DFT results

Q: What does DFT-LDA give for Ba₂YLuO₅ [P1] (remark: doubtful: it includes the strain energy of another functional's geometry)?
A: The formation energy from the elements is -3.39 eV per atom.

As measured, unstrained PbS (Fm-3m) has a band gap of 0.41 eV (direct).
Task: estimate the DFT-LDA result for galena (PbS) [Fm-3m] (+4.5% shear strain between [110] and [001]).
Answer: calculated bandgap energy 0.00 eV

Q: What does PET-OMAD-S (machine-learned potential) give for In₄AlSb₃P₂ [Cm] (+0.5% equibiaxial strain in (001)) (remark: without LO-TO splitting)?
A: The ω_max(Γ) is 397 cm-1.

Task: estimate the r2SCAN meta-GGA result for KAlSeS [C2] (remark: doubtful: the cell and its end members may not have kept one structure).
Answer: excess enthalpy over a mechanical mixture of C2 KAlS₂ and C2 KAlSe₂ 5.476 meV atom⁻¹

Task: estimate the r2SCAN meta-GGA result for Ag₂GeS₃ [Cc] (+0.5% equibiaxial strain in (010)) (remark: without LO-TO splitting).
Answer: ω_max(Γ) 413 cm-1

Task: estimate the GGA-PBEsol result for In₃Al₂AsSb₄ [R3m] (+2% equibiaxial strain in (10-10), other strain components zero).
Answer: energy relative to the unstrained structure 8.438 meV atom⁻¹ and avg. in-plane stress (+ = tension) 2.093 GPa

Task: estimate the r²SCAN+rVV10 result for MgLu2IrO6 [R-3].
Answer: mean atomic volume 11.5 Å³ per atom

Q: What does SCAN+rVV10 give for Sr2PtAu3 [R-3m] (remark: doubtful: it includes the strain energy of another functional's geometry)?
A: The formation energy from the elements is -0.78 eV per atom.

Task: estimate the r²SCAN0 result for In₂AlAs₂Sb [I-4m2] (external pressure of 3 GPa).
Answer: calculated minimum direct energy gap 1.886 eV

When unstrained Fe3Sn (P63/mmc) is measured, the ordered moment is 2.27 μB (single crystal, for Fe, 2 K, SQUID saturation magnetisation per Fe).
Q: What does SCAN+rVV10 give for D019 Fe₃Sn (+1.2% equibiaxial strain in (0001))?
A: The electronic density of states near the Fermi level (within about 0.2 eV) is 0.599 states/eV per atom, the spin polarization P close to the Fermi level is -32.59 %, the largest on-site spin moment is 2.695 μB, the energy relative to the unstrained structure is 5.307 meV atom⁻¹ and the avg. in-plane stress (+ = tension) is 3.229 GPa.

Task: estimate the r²SCAN+SOC result for Hf₃ZrGe₄Sb₄ [I4mm] (external pressure of 4 GPa).
Answer: mean atomic volume 20.1 Å³ per atom

Q: What does EV93 give for Ca₂MgTeS₂ [C2/c]?
A: The mean electronic dielectric constant ε∞ is 5.463 and the n_avg (long-wavelength limit, mean over directions) is 2.337.

Task: estimate the HSE06 hybrid DFT result for ScCu5 [P6/mmm].
Answer: bulk modulus B0 110 GPa

Q: What does GGA-PBEsol give for Pt₄Hg [R-3m]?
A: The lowest optical phonon frequency at Γ (imaginary shown as negative) is 37.65 cm-1.

Q: What does HSE06 hybrid DFT give for NaAgZnSiTe₄ [I-4] (remark: doubtful)?
A: The hole effective mass (harmonic mean over directions) is 0.334 m₀.

Q: What does r2SCAN meta-GGA give for Cs₂AuCdI [P4/nmm] (external pressure of 8 GPa) (remark: without LO-TO splitting)?
A: The ω_max(Γ) is 138 cm-1.

Q: What does MACE-MPA-0 (machine-learned potential) give for VCr₃ [Immm] (remark: without LO-TO splitting)?
A: The ω_max(Γ) is 341 cm-1.

Task: estimate the GGA-PBEsol result for LuScB₂O₆ [R-3] (ε_[0001] = -1%, uniaxial) (remark: without LO-TO splitting).
Answer: ω_max(Γ) 1228 cm-1

Q: What does DFT-LDA give for CoZnI₃Br [P1]?
A: The net spin moment is 0.50 μB/atom.

Task: estimate the GGA-PBEsol result for InAl₄P₅ [I-4m2].
Answer: elastic constant C13 63.76 GPa, elastic constant C33 118.9 GPa, elastic constant C44 54.90 GPa, Hill-averaged Poisson ratio 0.282, Vickers hardness predicted by an empirical model 6.387 GPa and longitudinal sound speed in the polycrystalline material 6.885 km s⁻¹

Q: What does GW (G₀W₀@HSE06) give for SrMg₂TeO₆ [R-3] (external pressure of 5 GPa)?
A: The calculated bandgap energy is 6.60 eV.

Q: What does PET-OMat-S (machine-learned potential) give for BaAuGaSn₂ [I4mm]?
A: The formation energy from the elements is -0.56 eV per atom.

Task: estimate the GGA-PBEsol result for MAX-phase Nb₂GaC.
Answer: formation energy from the elements -0.62 eV per atom

Q: What does DFT-LDA give for In₂GaSe₃ [C2/m]?
A: The hole effective mass (harmonic mean over directions) is 0.294 m₀ and the excess enthalpy over a mechanical mixture of C2/m GaSe and C2/m InSe is 4.842 meV atom⁻¹.

Q: What does PET-OMAD-S (machine-learned potential) give for LaInGaSn [Pmmm]?
A: The bulk modulus B0 is 62 GPa.

Task: estimate the GGA-PBEsol result for Hg₆MgS₂Se₅ [R3m].
Answer: bulk modulus B0 53 GPa

Task: estimate the HSE06 hybrid DFT result for Ba₂CdO₃ [Immm].
Answer: density 6.619 g/cc, mean NN distance 2.502 Å, a 3.656 Å, b 5.361 Å, c-axis length 11.14 Å and mean bond length between the Ba site and its 6 nearest neighbours 2.698 Å

Q: What does rVV10 give for PtSe2Br6 [P-1]?
A: The lowest optical phonon frequency at Γ (imaginary shown as negative) is 37.50 cm-1.

Q: What does GGA-PBEsol give for Co₄PtNi [P6/mmm] (external pressure of 9 GPa)?
A: The lowest optical phonon frequency at Γ (imaginary shown as negative) is 51.02 cm-1.

Q: What does HSE06 hybrid DFT give for CaNi₃Al₂ [P6/mmm] (remark: doubtful: it includes the strain energy of another functional's geometry)?
A: The formation energy from the elements is -0.49 eV per atom.

Q: What does GGA-PBEsol give for Li₂PbGeTe₂SSe [Cm]?
A: The longitudinal sound speed in the polycrystalline material is 2.589 km s⁻¹, the aggregate shear-wave velocity VS is 1.500 km s⁻¹ and the Debye temperature derived from elastic moduli is 170.3 K.

Q: What does DFT-LDA give for WC-type ZrTe (+2.4% equibiaxial strain in (10-10), other strain components zero)?
A: The electronic density of states near the Fermi level (within about 0.2 eV) is 0.149 states/eV per atom, the energy relative to the unstrained structure is 21.52 meV atom⁻¹ and the avg. in-plane stress (+ = tension) is 5.880 GPa.